## Cu
DFT (PBE) results
atomic volume: 11.9 Å^3/atom
observed: volume 11.81 Å³/atom (diffraction)

## Sn2GeSiO8 in I-4, +1.5% biaxial strain in the (100) plane
DFT (PBEsol) results
atomic volume: 10.2 Å^3/atom

## TiN, +1.5% uniaxial deformation along [111]
DFT (PBE) results
atomic volume: 9.7 Å^3/atom
observed: unstrained TiN (Fm-3m): volume 9.49 Å³/atom (diffraction)

## Ni, NSP calculation
DFT (PBEsol) results
atomic volume: 10.4 Å^3/atom
observed: Ni (Fm-3m): volume 10.94 Å³/atom (diffraction)

## TiS2 in P-3m1, trigonal, +1.5% isotropic strain within the (0001) plane
DFT-LDA results
atomic volume: 17.8 Å^3/atom
observed: unstrained TiS2 (P-3m1): volume 19.14 Å³/atom (diffraction)

## NiMn in P4/mmm
DFT (PBEsol) results
atomic volume: 11.0 Å^3/atom
observed: volume 11.89 Å³/atom (diffraction)

## Sn3S4Se2 in P3m1, trigonal, +2.4% isotropic strain within the (0001) plane
PBE+D3(BJ) results
atomic volume: 23.9 Å^3/atom

## ZnCdMgS3 in P3m1, trigonal, -1.2% isotropic strain within the (0001) plane
PET-OMat-S+D3(BJ) (machine-learned potential) results
atomic volume: 21.9 Å^3/atom

## TiSiC2 in P3m1, trigonal
MACE-MPA-0+D3(BJ) (machine-learned potential) results
atomic volume: 11.3 Å^3/atom

## TaPb2LaO6 in C2/m, monoclinic, -3% isotropic strain within the (001) plane
DFT (PBEsol) results
atomic volume: 14.9 Å^3/atom

## InIrP in F-43m, cubic
TPSS results
atomic volume: 18.8 Å^3/atom

## SnCdCu2O4 in P-3m1, trigonal, under an applied pressure of 15 GPa
MACE-MPA-0 (machine-learned potential) results
atomic volume: 13.3 Å^3/atom